We ran rMS-RPBEl on cubic Mn7Ru (space group Im-3m) (remark: doubtful: the cell isn't fully relaxed) and found that its volume is 11.5 Å³/atom.
When monoclinic K3NaAu2Sb2 (space group Pm) is calculated with PBEsol, the volume is 31.0 Å³/atom.
We ran LDA on Cu3Au-type Pt3Sn ([110], [001] shear strain component = +3.6%) and found that its density of states within about 0.2 eV of the Fermi level is 0.305 states/eV per atom, its mean Fermi velocity is 3.086 10⁵ m/s, its energy relative to the unstrained cell is 5.033 meV/atom and its shear stress is 2.916 GPa.
When Ag2SbScSe4 (space group Ama2) is calculated with r2SCAN, the formation energy is -0.58 eV/atom.
We ran PET-OMat-S (machine-learned potential) on tetragonal CoNi2Pd2Cu3 (space group P4mm) and found that its volume is 12.4 Å³/atom.
We ran r2SCAN+D3(BJ) on triclinic C6H5BrN2 (space group P-1) (pressure: 2 GPa) (remark: doubtful) and found that its electron effective mass is 1.96 m_e.
When tetragonal LaPdAuSn2 (space group P4/nmm) is calculated with r2SCAN, the formation energy is -0.80 eV/atom.
When ScGe3O6H3 (space group R3m) is calculated with PBEsol, the volume is 13.5 Å³/atom.
When trigonal Pd9SnPb2 (space group P-3m1) is calculated with r2SCAN, the lattice constant a is 5.734 Å, the lattice constant c is 7.023 Å, the density is 12.38 g/cm³ and the mean distance to the nearest neighbour is 2.839 Å.
When Ga4Si2TeSe (space group I-4) (at 2 GPa) is calculated with PBEsol, the volume is 23.8 Å³/atom.
When Mg4Nb2O9 (space group P63/m) is calculated with r2SCAN, the electron effective mass is 1.17 m_e.
When triclinic ZnCdMnNbO6 (space group P1) ((001)-layered antiferromagnetic order) is calculated with HISS, the magnetic moment is 0.00 μB/atom.
When C3H5N9 (space group P-1) (-3% biaxial strain in the (001) plane) is calculated with r2SCAN+D3(BJ), the electron effective mass is 2.27 m_e.
We ran optB88-vdW on monoclinic Si2H12B2N2 (space group P21/c) and found that its electron effective mass is 0.94 m_e.
When tetragonal LaNi2S4 (space group I41/a) (spin-polarized, FM) is calculated with PBEsol, the computed band gap is 0.00 eV.
We ran HSE06 on orthorhombic Sr2CuF6 (space group Cmce) and found that its computed band gap is 5.49 eV.
When Ni9ZnSb2 (space group I4/mmm) (I4/mmm order with 67% unlike pairs) is calculated with r2SCAN+rVV10, the density of states within about 0.4 eV of the Fermi level is 0.822 states/eV per atom.
When trigonal SrPb2Te3 (space group P-3m1) is calculated with LDA, the hole mass (harmonic mean over directions) is 0.251 m_e.
We ran r2SCAN on MnPtCu2 (space group P4/mmm) and found that its elastic constant C12 is 146.9 GPa, its elastic constant C13 is 139.0 GPa, its elastic constant C33 is 217.3 GPa, its elastic constant C44 is 103.6 GPa, its largest spin moment on one atom is 4.173 μB and its orbital moment of the most magnetic element is 0.014 μB.
We ran r2SCAN+D3(BJ) on orthorhombic oxygen difluoride (space group Pnma) (pressure: 8 GPa) (remark: doubtful) and found that its hole mass (harmonic mean over directions) is 3.283 m_e.
When Rb2SeBr6 (space group Fm-3m) (on the lattice of Rb2SeCl6) is calculated with PET-MAD-S 1.6 (machine-learned potential), the bulk modulus is 36 GPa.
When rhombohedral Ga2NAs (space group R3m) (ε_biax = -0.8% in the (0001) plane) is calculated with r2SCAN, the computed band gap is 0.00 eV.
We ran HSE12s on Ti2Fe2RhPdAl2 (space group P-4m2) (remark: doubtful: the run may have ended in a false, metastable or unconverged electronic or spin state) and found that its magnetic moment is 0.62 μB/atom.
When SnPt2SSe5 (space group P3m1) is calculated with r2SCAN+rVV10, the volume is 22.5 Å³/atom.
When Ag2SrO2 (space group P-3m1) (on the lattice of Na2SrO2) is calculated with LDA, the density of states within about 0.2 eV of the Fermi level is 0.338 states/eV per atom.
When tetragonal bismuth niobate (space group I41/a) is calculated with HSE06, the computed smallest direct gap is 4.372 eV and the hole mass (harmonic mean over directions) is 1.172 m_e. As measured, BiNbO4 (P-1) has a band gap of 3.36 eV (powder, diffuse reflectance).
When tetragonal CuIn2SbSe2 (space group I-4m2) is calculated with MACE-MPA-0 (machine-learned potential) (remark: without LO-TO splitting), the highest zone-center phonon is 188 cm-1.
When trigonal PoBiBr (space group P3m1) (uniaxially strained by +2% along [11-20]) is calculated with HSE06+D3, the onset of strong absorption (10 per μm) is 2.164 eV, the reflectance at 589 nm is 35.91 %, the refractive index at 589 nm is 3.944, the extinction coefficient at 589 nm is 0.415, the refractive index at 193 nm is 0.624 and the extinction coefficient at 193 nm is 1.640.
When orthorhombic V2CuSi (space group Ama2) (lattice fixed to that of V2CuGa) is calculated with r2SCAN, the computed band gap is 0.00 eV.
When hexagonal MgZn5Se6 (space group P-62m) is calculated with B3LYP, the computed band gap is 1.40 eV.
When cubic AgTlGeF6 (space group F-43m) (lattice fixed to that of NaTlGeF6) is calculated with PBEsol, the bulk modulus is 70 GPa.
When BaCaSi4 (space group P6/mmm) is calculated with HSEsol, the density of states within about 0.4 eV of the Fermi level is 0.415 states/eV per atom.